{"formula": "Sc2ZrN2S2", "sg": "P-6m2", "xc": "RPBE", "calculated smallest direct gap [eV]": 0.820}
{"formula": "LaOCl", "sg": "P4/nmm", "xc": "HSE06@PBE", "calculated smallest direct gap [eV]": 6.186}
{"formula": "MgZn2O3", "sg": "P-3m1", "case": "+1.5% biaxial strain in the (0001) plane", "xc": "rSCAN", "calculated smallest direct gap [eV]": 2.519, "expt.": "MgZn2O3 (alloy, P63mc): band gap = 3.99 eV (film, optical transmission)"}
{"formula": "monoclinic InScAl2O6", "sg": "P2_1/c", "xc": "PBEsol0", "calculated smallest direct gap [eV]": 4.121}